Simulation summary

Within LAK, cubic Mg₄Se₃O (space group Pm3̄m) (remark: doubtful: the cell and its end members may not have kept one structure) is found to have an energy relative to the composition-weighted average of MgO and MgSe in their Fm3̄m forms of 369.7 meV/atom.
A neutral vanadium vacancy (site 2 of 3) in trigonal ZrV₃Mo₂N₆ (space group P3m1) (48-atom simulation cell, with respect to the elemental phases) was studied in hybrid DFT (HSE06) (remark: doubtful: it includes the strain energy of another functional's geometry), where its defect formation enthalpy ΔHf equals 3.3 eV.
Within hybrid DFT (HSE06), indium replacing silicon (9-fold site) in hexagonal LaNi₆Si₄ (space group P6̄m2) (site fraction 1/12) is found to have a substitutional energy of 1.7 eV.
tetragonal Mg₂LaSi₂ (space group I4/mmm) was studied in DFT (LDA), where its N(E) within ~0.4 eV of EF equals 0.448 states/eV per atom.
Within DFT (LDA), the (101̄1) face of rhombohedral Mg₄Pt₂Ag (space group R3̄m) (film 11.5 angstroms in thickness) (remark: doubtful) is found to have a N(E) within ~0.2 eV of EF of 0.344 states/eV per atom.
The (010) face of orthorhombic ZrSb (space group Cmcm) (film 10.4 angstroms in thickness) was studied in DFT (r2SCAN), where its mean nearest-neighbour distance equals 2.906 Å, its film thickness (nucleus to nucleus) equals 8.834 Å and its closest atom–atom distance equals 2.845 Å.
Copper replacing platinum in tetragonal SrPtAl₆ (space group P4/mmm) (site fraction 1/4) was studied in PET-OMat-S (machine-learned potential), where its substitutional energy equals 2.2 eV.
Within DFT (PBEsol), hexagonal ErCuSi (space group P6₃/mmc) is found to have a degree of spin polarisation around EF of -76.38 % and a largest on-site spin moment of 2.643 Bohr magnetons. Experiment gives ErCuSi (P63/mmc) an ordered moment of 9.1 μB (for Er, neutron powder diffraction).